Computed values

α-PbO2-type SnO2 (space group Pbcn), (001) surface, 7.9 Å film by r2SCAN → calculated Eg^dir 1.176 eV [lab value: SnO2 (Pbcn): band gap = 3.74 eV (film, optical transmission)]
LiC(010) surface (space group Immm), 21.7 Å film by PBEsol+D3 → calculated Eg^dir 2.663 eV
t-HfO2(101) surface, 11.7 Å film by WC → calculated Eg^dir 4.327 eV [lab value: bulk HfO2 (phase not stated): smallest direct gap = 5.9 eV]
Cd2ZnSe3 (space group I-4m2) by PBEsol → calculated Eg^dir 0.504 eV [lab value: Cd2ZnSe3 (alloy, P63mc): band gap = 1.99 eV (295 K, photoluminescence)]
KNaLi2Te2(110) surface (space group Pmma), 9.3 Å film by PBE+D3(BJ) → calculated Eg^dir 2.059 eV
ordered Cd0.5Zn0.5Te(11-20) surface (space group P3m1), 6.7 Å film by HSE06@PBE → calculated Eg^dir 2.582 eV
ordered W0.25Mo0.75S2 (space group Pm) by r2SCAN → calculated Eg^dir 1.315 eV
ordered In0.5Ga0.5Se (space group R3m), 2D sheet, 1 layer by r2SCAN+SOC → calculated Eg^dir 1.972 eV